When GaP (P63mc) is measured, the band gap is 2.19 eV (nanostructure, film, 10 K, photoluminescence excitation). DFT-PBEsol gives wurtzite GaP a computed band gap of 1.29 eV.

mTASK predicts that Ra2MgCaSe4 (space group P2/m) (on the lattice of Ba2MgCaSe4) has a computed band gap of 3.53 eV.

DFT (r2SCAN) predicts that L21 ScCo2Sn (under an applied pressure of 20 GPa) has a computed band gap of 0.00 eV.

DFT-PBEsol predicts that BeZn2Se3 (space group Imm2) has a computed band gap of 1.96 eV.